Computed values

MoS2Se2W (P-6m2); hybrid DFT (HSE06); calculated direct band gap 0.922 eV; vs measured: MoS2Se2W (alloy, P63/mmc): optical gap = 1.74 eV (nanostructure, UV-Vis absorbance)